Calculated properties

formula; symmetry; system; functional; remark; result; measured
orthorhombic NbRh(001) slab; Pmma, orthorhombic; 9.6 Å film; PBEsol; -; surface energy σ 2.54 J m⁻²; -
SnPtSe4; P-3m1; neutral Se vacancy (site 1 of 4), 48-atom cell; rVV10; -; density of electronic states g(E) within roughly 0.4 eV on either side of the Fermi level 0.258 states/eV per atom; -
Ti2RhPtCu2Al2; P-4m2; neutral Pt vacancy, 32-atom cell; HSE06; -; density of electronic states g(E) within roughly 0.4 eV on either side of the Fermi level 0.462 states/eV per atom; -
HfCo5; F-43m; neutral Co-on-Hf antisite, 24-atom cell; r2SCAN; -; "mean radial shift ⟨Δr⟩ of the defect's first neighbours (negative if inward) -0.062 Å; maximum displacement of a host atom from its unrelaxed position 0.071 Å"; -
monoclinic Sc2CuGa2; C2/m, monoclinic; neutral antisite Cu on the Sc sublattice (10-fold site), 30-atom cell, from the pure elements; PBEsol; -; formation enthalpy 1.80 eV; -
tetragonal Ga2GeS(110) slab; I-42d, tetragonal; 15.8 Å film; HSE06; -; ionization potential (IP) 5.30 eV; -
tetragonal Ti4FeRh(110) slab; P4/mmm, tetragonal; 4.2 Å film; r2SCAN; -; surface energy σ 2.17 J m⁻²; -
hexagonal ordered LiBaP0.5Sb0.5(11-20) slab; P-6m2, hexagonal; 7.0 Å film; r2SCAN; -; surface energy σ 0.71 J m⁻²; -
monoclinic ordered InAs0.2Sb0.8; C2/m, monoclinic; neutral missing Sb atom (site 1 of 2), 30-atom cell, from the pure elements; PBEsol; -; formation enthalpy 0.40 eV; -
Hg7Se2Te5; Cm; -; PBEsol; -; "G_VRH 12.94 GPa; Young's modulus (Voigt–Reuss–Hill average) 35.36 GPa; ν_VRH 0.366"; -
Mg2MnCl6; -; neutral Mg-on-Cl antisite (next to 2 Mg and 1 Mn) in a sheet, 27-atom cell; r2SCAN; -; "theoretical largest Eg near the Fermi energy 1.793 eV; theoretical HOMO-LUMO gap 0.530 eV"; -
trigonal ZnIr2Sn2; P-3m1, trigonal; neutral C interstitial, 30-atom cell, from the pure elements; PET-OMat-S (machine-learned potential); -; formation enthalpy 2.89 eV; -
orthorhombic NbW6Mo; Cmmm, orthorhombic; Cr on the W site (site 2 of 3), 1 in 24; HSE06; -; substitution energy E_sub 1.41 eV; -
trigonal Ta2NbCN2(11-20) slab; P3m1, trigonal; 4.4 Å film; r²SCAN+SOC; -; density of electronic states g(E) within roughly 0.2 eV on either side of the Fermi level 0.780 states/eV per atom; -
L12 Ni3Al; -; -; LDA; -; "density of electronic states g(E) within roughly 0.2 eV on either side of the Fermi level 1.038 states/eV per atom; average vF 2.247 10⁵ m/s; spin polarization near the Fermi level -25.50 %; largest local spin magnetic moment μ_spin 0.204 μ_B"; ordered moment 0.075 μB (cubic Cu3Au type (L1_2), for Ni, magnetisation)
V3Te2; I4/mmm; S substituting for Te, 1 in 10; HSE06+D3(BJ); -; density of electronic states g(E) within roughly 0.4 eV on either side of the Fermi level 0.539 states/eV per atom; -
monoclinic Pt4CuSn(100) slab; C2/m, monoclinic; 4.4 Å film; MACE-MPA-0 (machine-learned potential); -; surface energy σ 1.18 J m⁻²; -
trigonal ScAgGa; P31m, trigonal; neutral missing Ga atom, 27-atom cell; HSE06; -; density of electronic states g(E) within roughly 0.4 eV on either side of the Fermi level 0.397 states/eV per atom; -
tetragonal Ti2NbRh3; P4/mmm, tetragonal; -; r2SCAN; -; ΔHf -0.70 eV atom⁻¹; -
trigonal NbSn3S7Se; P3m1, trigonal; Sb on the Se site, 1 in 4; vdW-DF-cx; -; density of electronic states g(E) within roughly 0.4 eV on either side of the Fermi level 0.194 states/eV per atom; -
hexagonal MoVS3Te; P-6m2, hexagonal; W on the Mo site (next to 6 S), 1 in 6; r2SCAN; doubtful: it includes the strain energy of another functional's geometry; substitution energy E_sub 0.19 eV; -
tetragonal Cs2IrCl4Br2(101) slab; I4/mmm, tetragonal; 11.9 Å film; MACE-MPA-0 (machine-learned potential); -; surface energy σ 0.08 J m⁻²; -
orthorhombic Pt6Ni5Zn(001) slab; Immm, orthorhombic; 5.7 Å film; PBEsol; -; surface energy σ 2.46 J m⁻²; -
orthorhombic Sr2CeO4(100) slab; Pbam, orthorhombic; 15.2 Å film; HSE06; -; surface energy σ 1.13 J m⁻²; -
La5As4Bi; R-3m; neutral La vacancy (site 2 of 3), 40-atom cell, from the pure elements; vdW-DF2; doubtful: it includes the strain energy of another functional's geometry; formation enthalpy 4.56 eV; -
tetragonal La5AgTe8; I-4, tetragonal; neutral missing Te atom (site 1 of 2), 28-atom cell, from the pure elements; r2SCAN; doubtful; formation enthalpy 2.71 eV; -
TaPd2; Immm; (100) surface, 5.7 Å film; PBEsol; -; density of electronic states g(E) within roughly 0.2 eV on either side of the Fermi level 1.213 states/eV per atom; -
orthorhombic ordered Ga0.2Al0.8N(001) slab; Immm, orthorhombic; 21.7 Å film; r2SCAN; -; surface energy σ 3.40 J m⁻²; -
cubic Sr6TaO8; Fm-3m, cubic; Na on the Sr site, 1 in 12; r2SCAN; -; "lattice constant a 10.11 Å; ⟨dNN⟩ (dopant site, 6-fold coordination) 2.604 Å; per-atom volume change ΔV/V0 -1.996 %"; -
Mg2Ga2S2Se3; P-3m1; sheet, 1 layer; HSE06+D3; -; theoretical band gap Eg 1.88 eV; -
trigonal Sc2TiB6; P-31m, trigonal; Lu on the Sc site, 1 in 12; PBEsol; -; density of electronic states g(E) within roughly 0.4 eV on either side of the Fermi level 0.263 states/eV per atom; -
monoclinic Ru2NiAgAl6; C2, monoclinic; Hg on the Al site (site 4 of 6), 1 in 18; PBEsol; -; substitution energy E_sub 1.70 eV; -